Computed values

B2 BePd [Pm3̄m, cubic] / GGA-PBEsol / ρ_calc 8.747 g/cm^3 / mean nearest-neighbor separation 2.423 Å / lattice parameter a 2.798 Å / average of the 8 shortest interatomic distances from the Pd site 2.423 Å; vs measured: density 8.54 g/cm³ (X-ray density), a = 2.819 Å (cubic)
tetragonal BrHK₂ [P4/mmm, tetragonal] / GGA-PBEsol / ρ_calc 2.120 g/cm^3 / mean nearest-neighbor separation 3.146 Å / average distance from Br to its 6 nearest neighbors 3.146 Å / average distance from H to its 6 nearest neighbors 3.146 Å
Ni3Sn-type Ni₃Zr / GGA-PBEsol / ρ_calc 8.791 g/cm^3 / mean nearest-neighbor separation 2.493 Å / lattice parameter a 5.236 Å / cell length c 4.253 Å / average of the 12 shortest interatomic distances from the Zr site 2.643 Å; vs measured: density 8.3 g/cm³, a = 5.309, c = 4.303 Å (diffraction)
cubic Sn₃SrTe₄ [Pm3̄m, cubic] / GGA-PBEsol / ρ_calc 6.089 g/cm^3 / mean nearest-neighbor separation 3.192 Å / lattice parameter a 6.384 Å / average distance from Sn to its 6 nearest neighbors 3.192 Å / average distance from Sr to its 6 nearest neighbors 3.192 Å
half-Heusler AlLiSi, biaxial ε_∥ = +2%, (110) plane / GGA-PBEsol / ρ_calc 1.929 g/cm^3 / mean nearest-neighbor separation 2.572 Å / shortest Li nearest-neighbour distance 2.579 Å / maximum distance from Li to its first-shell neighbors 2.598 Å / ε_zz (z normal to the (110) plane) -0.780 %
SnSi5 [I-4m2] / GGA-PBEsol / ρ_calc 3.240 g/cm^3 / mean nearest-neighbor separation 2.404 Å / lattice parameter a 3.966 Å / cell length c 16.89 Å / average of the 4 shortest interatomic distances from the Sn site 2.545 Å
B2 MgAu [Pm-3m] / GGA-PBEsol / ρ_calc 10.64 g/cm^3 / mean nearest-neighbor separation 2.820 Å / lattice parameter a 3.257 Å / average of the 8 shortest interatomic distances from the Au site 2.820 Å; vs measured: a = 3.259 Å (CsCl type)
4H-germanium, initial symmetry P63/mmc / GGA-PBEsol / ρ_calc 5.295 g/cm^3 / mean nearest-neighbor separation 2.451 Å / lattice parameter a 4.004 Å / cell length c 13.13 Å / minimum nearest-neighbour distance for Ge 2.448 Å; vs measured: a = 3.99, c = 13.107 Å (4-layer polytype, powder X-ray diffraction refinement); Ge (cubic, Fd-3m): density 5.323 g/cm³ (298 K)
fluorite-type PtAl2 [Fm-3m], +1.5% biaxial strain in the (110) plane / GGA-PBEsol / ρ_calc 7.978 g/cm^3 / mean nearest-neighbor separation 2.554 Å / shortest Pt nearest-neighbour distance 2.554 Å / maximum distance from Pt to its first-shell neighbors 2.573 Å / ε_zz (z normal to the (110) plane) -1.842 %; vs measured: unstrained PtAl2 (Fm-3m): density 7.963 g/cm³ (X-ray)
orthorhombic silver metasilicate [Cmcm, orthorhombic] / GGA-PBEsol / ρ_calc 5.685 g/cm^3 / mean nearest-neighbor separation 1.805 Å / lattice parameter a 9.149 Å / unit-cell parameter b 6.787 Å / cell length c 5.491 Å / average of the 4 shortest interatomic distances from the Ag site 2.440 Å; vs measured: Ag2SiO3 (orthorhombic, P212121): density 6070 kg/m³
IrAgNiAl3 [P4mm] / GGA-PBEsol / ρ_calc 8.886 g/cm^3 / mean nearest-neighbor separation 2.560 Å / lattice parameter a 2.914 Å / cell length c 9.677 Å / average of the 14 shortest interatomic distances from the Ag site 2.906 Å
NbVN2 [P-6m2] / GGA-PBEsol / ρ_calc 7.464 g/cm^3 / mean nearest-neighbor separation 2.110 Å / lattice parameter a 2.837 Å / cell length c 5.484 Å / average of the 6 shortest interatomic distances from the Nb site 2.192 Å
hexagonal AlBaSi [P6̄m2, hexagonal] / GGA-PBEsol / ρ_calc 3.966 g/cm^3 / mean nearest-neighbor separation 2.830 Å / lattice parameter a 4.286 Å / cell length c 5.064 Å / average of the 3 shortest interatomic distances from the Si site 2.475 Å
cubic Ni₃PdSb₄Sc₄ [P4̄3m, cubic] / GGA-PBEsol / ρ_calc 6.926 g/cm^3 / mean nearest-neighbor separation 2.633 Å / lattice parameter a 6.106 Å / average distance from Ni to its 8 nearest neighbors 2.629 Å / average distance from Pd to its 8 nearest neighbors 2.691 Å
BaScGeH [P-6m2] / GGA-PBEsol / ρ_calc 4.841 g/cm^3 / mean nearest-neighbor separation 2.507 Å / lattice parameter a 4.687 Å / cell length c 4.615 Å / mean first-shell distance ⟨R⟩ for the Sc site 2.308 Å
Li2CaSiO4 [I-42m] / GGA-PBEsol / ρ_calc 2.972 g/cm^3 / mean nearest-neighbor separation 1.817 Å / lattice parameter a 5.033 Å / cell length c 6.441 Å / average of the 4 shortest interatomic distances from the Si site 1.650 Å; vs measured: a = 5.047, c = 6.486 Å (tetragonal I-42m)
tetragonal AlGa₂N₂P [I4̄m2, tetragonal] / GGA-PBEsol / ρ_calc 4.624 g/cm^3 / mean nearest-neighbor separation 2.017 Å / lattice parameter a 3.410 Å / cell length c 13.92 Å / average of the 4 shortest interatomic distances from the N site 1.975 Å
antifluorite rubidium sulfide [Fm3̄m, cubic], biaxial ε_∥ = -0.8%, (001) plane / GGA-PBEsol / ρ_calc 3.050 g/cm^3 / mean nearest-neighbor separation 3.299 Å / shortest S nearest-neighbour distance 3.299 Å / maximum distance from S to its first-shell neighbors 3.299 Å / ε_zz (z normal to the (001) plane) 0.583 %; vs measured: unstrained Rb2S (Fm-3m): density 2.912 g/cm³ (given as specific gravity)
L11 CuNi [R3̄m, rhombohedral] / GGA-PBEsol / ρ_calc 9.433 g/cm^3 / mean nearest-neighbor separation 2.472 Å / lattice parameter a 2.472 Å / cell length c 12.20 Å / average of the 12 shortest interatomic distances from the Ni site 2.478 Å
KScTe2 [R-3m] / GGA-PBEsol / ρ_calc 4.486 g/cm^3 / mean nearest-neighbor separation 3.058 Å / lattice parameter a 4.238 Å / cell length c 24.22 Å / average of the 6 shortest interatomic distances from the Sc site 2.929 Å
TaRe2 [P-3m1] / GGA-PBEsol / ρ_calc 19.79 g/cm^3 / mean nearest-neighbor separation 2.702 Å / lattice parameter a 4.412 Å / cell length c 2.754 Å / average of the 8 shortest interatomic distances from the Re site 2.722 Å
trigonal ordered Cd₀.₅Zn₀.₅S₀.₅Se₀.₅ [P3m1, trigonal] / GGA-PBEsol / ρ_calc 5.104 g/cm^3 / mean nearest-neighbor separation 2.441 Å / lattice parameter a 4.015 Å / cell length c 6.730 Å / average of the 4 shortest interatomic distances from the Cd site 2.562 Å
Ta3Ru2Ga [P4/mmm] / GGA-PBEsol / ρ_calc 14.22 g/cm^3 / mean nearest-neighbor separation 2.730 Å / lattice parameter a 2.967 Å / cell length c 10.81 Å / average of the 12 shortest interatomic distances from the Ga site 2.900 Å
trigonal C₂NTaZr₂ [P3m1, trigonal] / GGA-PBEsol / ρ_calc 9.372 g/cm^3 / mean nearest-neighbor separation 2.248 Å / lattice parameter a 3.227 Å / cell length c 7.886 Å / average of the 6 shortest interatomic distances from the Ta site 2.224 Å
trigonal Al₆N₅P [P31m, trigonal] / GGA-PBEsol / ρ_calc 3.104 g/cm^3 / mean nearest-neighbor separation 1.931 Å / lattice parameter a 5.605 Å / cell length c 5.170 Å / average distance from N to its 4 nearest neighbors 1.917 Å / average distance from P to its 4 nearest neighbors 2.299 Å
hcp Re [P63/mmc] / GGA-PBEsol / ρ_calc 21.24 g/cm^3 / mean nearest-neighbor separation 2.733 Å / lattice parameter a 2.749 Å / cell length c 4.450 Å / average of the 12 shortest interatomic distances from the Re site 2.741 Å; vs measured: density 21.02 g/cm³ (at STP), a = 2.761, c = 4.458 Å (hexagonal)
layered LiO₂Rh [R3̄m, rhombohedral] / GGA-PBEsol / ρ_calc 6.325 g/cm^3 / mean nearest-neighbor separation 2.079 Å / lattice parameter a 3.047 Å / cell length c 13.89 Å / average of the 6 shortest interatomic distances from the Li site 2.166 Å; vs measured: a = 3.018, c = 14.2 Å (powder)
tetragonal Mo₂NbPt [P4₂/mmc, tetragonal] / r²SCAN / ρ_calc 12.41 g/cm^3 / mean nearest-neighbor separation 2.592 Å / lattice parameter a 5.036 Å / cell length c 5.065 Å / average of the 14 shortest interatomic distances from the Nb site 2.932 Å
hexagonal ordered Hf₀.₅Zr₀.₅NbN₂ [P6̄m2, hexagonal] / GGA-PBEsol / ρ_calc 9.675 g/cm^3 / mean nearest-neighbor separation 2.212 Å / lattice parameter a 3.034 Å / cell length c 11.02 Å / average of the 6 shortest interatomic distances from the Zr site 2.270 Å
rhombohedral B₆MoTa₂ [R3̄m, rhombohedral] / GGA-PBEsol / ρ_calc 10.83 g/cm^3 / mean nearest-neighbor separation 1.969 Å / lattice parameter a 5.304 Å / cell length c 9.869 Å / average distance from Ta to its 12 nearest neighbors 2.416 Å / average distance from Mo to its 12 nearest neighbors 2.412 Å
zinc-blende aluminum antimonide, biaxial ε_∥ = +3%, (110) plane / GGA-PBEsol / ρ_calc 4.062 g/cm^3 / mean nearest-neighbor separation 2.686 Å / shortest Al nearest-neighbour distance 2.686 Å / maximum distance from Al to its first-shell neighbors 2.723 Å / ε_zz (z normal to the (110) plane) -1.708 %; vs measured: unstrained AlSb (F-43m): density 4.26 g/cm³ (300 K)
LiCu2Al [Fm-3m] / GGA-PBEsol / ρ_calc 5.488 g/cm^3 / mean nearest-neighbor separation 2.510 Å / lattice parameter a 5.798 Å / average of the 8 shortest interatomic distances from the Cu site 2.510 Å